Calculated properties

Ta2WCo5 (Pmmm), at 8 GPa by r2SCAN meta-GGA => a-axis length 3.586 Å, cell length b 3.616 Å, c-axis lattice parameter 7.528 Å, theoretical density 14.30 g cm⁻³, average nearest-neighbour interatomic distance 2.524 Å, shortest Co–neighbor distance in the first coordination shell 2.503 Å
NbWGe2Si2 (C2/m) by r2SCAN meta-GGA => atomic volume 15 Å3/atom
InYAl2N4 (P3m1), +3% biaxial strain in the (0001) plane by mBJ => calculated E_g (direct) 2.359 eV
Sc4Al3N7 (R3m) by PET-OMAD-S (machine-learned potential) => frequency of the lowest Γ-point optical mode (negative values denote imaginary frequencies) 95.01 cm⁻¹
C10H8BCl2N2 (P-1) by PET-OMat-S+D3(BJ) (machine-learned potential) => atomic volume 11 Å3/atom; vs measured: volume 11.18 Å³/atom (100 K, diffraction)
Mg3ZnPb2S4Se2 (P1), on the lattice of Mg3ZnCd2S4Se2 by r2SCAN-L => average electron effective mass 0.84 m_e
RhCu3Al4 (P4/mmm) by r2SCAN meta-GGA => mean density of states in a window of roughly ±0.2 eV centred on E_F 0.314 states/eV per atom
CsAuSe2 (P4/mbm) by TASK => average electron effective mass 0.68 m_e
C18H16S2 (P21/c), at 3 GPa by HSEsol => average electron effective mass 2.18 m_e
Tl2Cu2ZrSe4 (C2/m), +0.5% biaxial strain in the (001) plane by HSE06 hybrid DFT => calculated bandgap energy 1.0 eV
Ruddlesden–Popper Sr3V2O7, +3.6% uniaxial strain along [100] by r2SCAN meta-GGA => c-axis lattice parameter 19.97 Å, theoretical density 5.213 g cm⁻³, average nearest-neighbour interatomic distance 2.087 Å, shortest Sr–neighbor distance in the first coordination shell 2.490 Å, maximum first-shell bond length around strontium 2.765 Å, ⟨ε_⊥⟩ -0.933 %; vs measured: unstrained Sr3V2O7 (I4/mmm): a = 3.839, c = 20.262 Å (single crystal, single-crystal diffraction)
BaSiCl6 (Fm-3m) by GLLB-SC => calculated E_g (direct) 5.764 eV
TlPbGeO3F (P-6m2) by SevenNet-l3i5 (machine-learned potential) (remark: without LO-TO splitting) => highest phonon wavenumber at q = 0 (without LO–TO splitting) 777 cm⁻¹
MoSi2-type HfPd2 by mBEEF => ΔH_f -0.9 eV/atom
Ba2HfOS3 (Immm), -1% biaxial strain in the (001) plane by GW (G0W0@r2SCAN) => calculated bandgap energy 3.0 eV
RuAgF6 (P-31c) by HSE06 hybrid DFT => magnetic moment 0.4 μ_B/atom
chalcopyrite silver gallium diselenide (I-42d) by HSE06 hybrid DFT => atomic volume 25 Å3/atom; vs measured: volume 24.26 Å³/atom (diffraction)
GaAl5P5As (P3m1), -3.6% biaxial strain in the (0001) plane by MS2 => directionally averaged hole effective mass (harmonic mean) 0.403 m_e
Ti3Si5C8 (P3m1), on the lattice of Zr3Si5C8 by MGGAC => average electron effective mass 1.45 m_e
UAu2Si2 (P4/nmm) by HSE06 hybrid DFT (remark: not the ground state) => calculated bandgap energy 0.0 eV; vs measured: UAu2Si2 (I4/mmm): band gap 0 eV (a metal, no gap)
CuS2O7 (P-1), at 3 GPa by PBEsol+SOC => magnetic moment 0.1 μ_B/atom
Rb2MgCdF6 (Fm-3m), +2% biaxial strain in the (001) plane by HSE06 hybrid DFT => calculated bandgap energy 7.1 eV
Zr2NbMn2 (Immm) by BEEF-vdW => mean density of states in a window of roughly ±0.2 eV centred on E_F 0.921 states/eV per atom
BaCaPb4 (Pnma) by HSE06 hybrid DFT => calculated bandgap energy 0.0 eV
Sc2FeVO6 (R3), -2.4% biaxial strain in the (0001) plane, other dimensions held by PET-OMat-S (machine-learned potential) => E(ε) − E(0) 19.37 meV per atom, ⟨σ_∥⟩ (tension positive) -11.86 GPa
potassium gold(III) chloride (C2/c) by r2SCAN meta-GGA => ΔH_f -1.1 eV/atom; vs measured: KAuCl4 (P21/c): formation enthalpy -609 kJ/mol, or -1.052 eV/atom (isoperibol solution calorimetry)
BeCd4S5 (R3m) by PET-OMat-S (machine-learned potential) => bulk modulus 57 GPa
TiRu2Ni (P4/mmm) by DFT (PBEsol) => Debye temperature Θ_D from the average sound velocity 481.2 K
MnCo7 (Fm-3m) by DFT-LDA => magnetic moment 1.3 μ_B/atom
Mn5Ni6Si (Immm) by r2SCAN meta-GGA => mean density of states in a window of roughly ±0.4 eV centred on E_F 0.417 states/eV per atom, electron spin polarization in an energy window around E_F -17.49 %, largest local spin magnetic moment μ_spin 3.857 Bohr magnetons
C10H12Br2CuN4O2 (P-1), at 4 GPa by HSE06+D3(BJ) => largest local spin magnetic moment μ_spin 0.636 Bohr magnetons
ErPSe4 (I41/amd) by DFT (PBEsol) => mean density of states in a window of roughly ±0.4 eV centred on E_F 1.026 states/eV per atom, electron spin polarization in an energy window around E_F -73.67 %, largest local spin magnetic moment μ_spin 2.652 Bohr magnetons